Computed values

Formula & Space group & System & Method & Remark & Result & measured \\
\hline
GaSb$_3$Te$_6$ & Cm & - & PBE+D3(BJ) & - & theoretical density 6.540 g/cm³; mean nearest-neighbour (NN) spacing 2.905 Å; unit-cell edge length a 7.306 Å; b 4.244 Å; cell parameter along the c axis 19.70 Å; conventional unit-cell parameter β 93.84 degrees & - \\
cadmium telluride & P6$_3$/mmc & - & PBE & - & theoretical density 6.845 g/cm³; mean nearest-neighbour (NN) spacing 3.076 Å; unit-cell edge length a 4.336 Å; cell parameter along the c axis 7.152 Å; mean distance d$_{avg}$ of the 8 nearest atoms from the Cd site 3.201 Å & CdTe (sphalerite, F-43m): density 5.8569 g/cm³ (298 K, X-ray density) \\
TiBiO$_3$ & Pm-3m & - & MACE-MPA-0 (machine-learned potential) & - & lowest q = 0 optical phonon frequency ν$_{opt}$ (minus sign if imaginary) -188.7 cm^-1 & - \\
ordered Cd$_{0.5}$Zn$_{0.5}$Se & P3m1 & -0.5% biaxial strain in the (0001) plane & PET-MAD-S 1.6 (machine-learned potential) & - & energy relative to the unstrained structure 0.391 meV per atom; average of the two in-plane principal stresses (tension taken as positive) -0.477 GPa & - \\
GeSi$_2$O$_6$ & C2 & -2.25% biaxial strain in the (100) plane, other dimensions held & PBE & - & energy relative to the unstrained structure 4.955 meV per atom; average of the two in-plane principal stresses (tension taken as positive) -2.419 GPa & - \\
Nb$_4$TiCN$_4$ & C2/m & +3% uniaxial strain along [100] & r2SCAN+rVV10 & - & D(E) averaged from about 0.2 eV below to about 0.2 eV above E$_F$ 0.409 states/eV per atom & - \\
SnHfS$_4$ & I4$_1$/a & - & PBE & - & volume per atom 21 Å^3/atom & - \\
ScBiAl2O6 & R3 & +1.6% uniaxial strain along [0001], other dimensions held & PBE & - & directional harmonic mean hole mass ⟨1/m$_h$*⟩⁻¹ 1.809 m_e; energy relative to the unstrained structure 1.663 meV per atom; uniaxial stress (+ tensile, − compressive) 3.567 GPa & - \\
Bi2OSI2 & P-4m2 & - & PBE+D3(BJ) & - & electron band mass 0.21 m_e & - \\
NbRuSr$_2$O$_6$ & P4/mmm & - & r2SCAN & doubtful: it includes the strain energy of another functional's geometry & ΔH$_f$ -2.7 eV/atom & - \\
Ba$_2$OI$_2$ & Ibam & -2.25% biaxial strain in the (001) plane & PBE & - & unit-cell edge length a 7.586 Å; b 13.72 Å; cell parameter along the c axis 6.954 Å; theoretical density 4.995 g/cm³; mean nearest-neighbour (NN) spacing 2.938 Å; minimum first-shell coordination distance d$_{min}$ of Ba 2.539 Å & Ba2OI2 (Ibam): a = 7.472 Å (single crystal, 173 K, single-crystal X-ray diffraction, on the paper's own axes) \\
Ru4GeSi3 & R3 & - & rSCAN & doubtful: the gap is so narrow that the bands may be inverted & directional harmonic mean hole mass ⟨1/m$_h$*⟩⁻¹ 1.411 m_e & - \\